First-principles data

compound & symmetry & system & method & remark & result & expt. \\
\hline
(001)-oriented Nb6Mo5Mn surface & No. 71 & 13.4-Å-thick slab & HISS & doubtful: it includes the strain energy of another functional's geometry & surface energy 3.04 J/m2 & - \\
(010)-oriented CuHgSI surface & No. 33 & 12.5-Å-thick slab & HISS & - & calculated smallest direct gap 2.501 eV & - \\
LaNiGa & No. 194 & - & PBEsol & - & volume 20.4 Å³/atom & LaNiGa (P21/c): volume = 20.64 Å³/atom (diffraction) \\
(11-20)-oriented KO3Br surface & No. 160 & 8.9-Å-thick slab & r2SCAN & - & ionization potential 6.87 eV & - \\
YRhZn4 & F-43m & - & r2SCAN & - & longitudinal speed of sound in a polycrystal 4.993 km/s; transverse speed of sound in a polycrystal 2.804 km/s; elastic Debye temperature 372.7 K & - \\
(110)-oriented Sc4Ru3Si surface & No. 123 & 6.9-Å-thick slab & r2SCAN & - & calculated band gap 0.00 eV & - \\
(100)-oriented CaMnFeGe2 surface & No. 119 & 7.7-Å-thick slab & PBEsol & - & density of states within about 0.2 eV of the Fermi level 0.619 states/eV per atom; spin polarisation near the Fermi level -23.73 %; largest spin moment on one atom 2.932 μB & - \\
RbTaSBr4 & No. 5 & neutral Br vacancy (2-fold site), 28-atom cell, μi = μi(pure element) & rVV10 & - & formation energy 2.93 eV & - \\
BaGe7P12 & R-3 & Sb substituting for Ge (6-fold site), 1 in 14 & mBEEF & doubtful: it includes the strain energy of another functional's geometry & substitution energy 0.75 eV & - \\
HfNiSi3 & No. 65 & - & PBEsol & - & lowest optical phonon at the zone centre (negative if imaginary) 62.63 cm⁻¹ & - \\
Ga3SeS2 & No. 8 & sheet, number of layers: 2 & r2SCAN+D3(BJ) & doubtful & electron affinity 3.51 eV & - \\
TaRuSi & No. 62 & neutral Ru-on-Ta antisite, 24-atom cell, μi = μi(pure element) & HSE06 & doubtful: it includes the strain energy of another functional's geometry & formation energy 0.73 eV & - \\
A15 V3Au & - & Mo replacing Au, substitution level 1/8 & PBEsol & - & substitution energy -0.20 eV & - \\
Ni2AlO4 & I41/amd & neutral B interstitial, 28-atom cell & PBEsol & - & density of states within about 0.4 eV of the Fermi level 0.399 states/eV per atom; spin polarisation near the Fermi level 12.69 %; net spin moment of the cell 15.29 μB; largest spin moment on one atom 1.538 μB & - \\
Ba4Hg2As3P & No. 8 & - & HSE06 & - & formation energy -1.02 eV/atom & - \\
(100)-oriented Ag13In2 surface & No. 2 & 9.9-Å-thick slab & PET-OMAD-S (machine-learned potential) & - & surface energy 1.13 J/m2 & - \\
Ti2MnTe6 & No. 12 & sheet, number of layers: 2 & HSE06 & - & density of states within about 0.2 eV of the Fermi level 0.237 states/eV per atom; spin polarisation near the Fermi level 57.04 %; largest spin moment on one atom 3.993 μB & - \\
ZrNiCu4 & F-43m & - & PET-OMat-S (machine-learned potential) & - & bulk modulus 140 GPa & - \\
MgHfAgZn & F-43m & - & r2SCAN & - & volume 17.8 Å³/atom & - \\
(110)-oriented Cd2SPo surface & No. 122 & 4.4-Å-thick slab & PET-MAD-S 1.6 (machine-learned potential) & - & surface energy 0.27 J/m2 & - \\
(110)-oriented Co5Pd surface & No. 123 & 3.6-Å-thick slab & WC & - & magnetic moment 1.61 μB/atom & - \\
TaW2MoP4 & No. 187 & - & SevenNet-l3i5 (machine-learned potential) & without LO-TO splitting & highest zone-center phonon 413 cm-1 & - \\
(110)-oriented anatase hafnium oxide surface & No. 141 & 8.4-Å-thick slab & LDA & - & calculated band gap 3.79 eV & bulk HfO2 (phase not stated): band gap = 5.8 eV \\
In4Te2SeS & R3m & Cl substituting for Te (site 2 of 2), 1 in 8 & r2SCAN+D4 & - & substitution energy -0.05 eV & - \\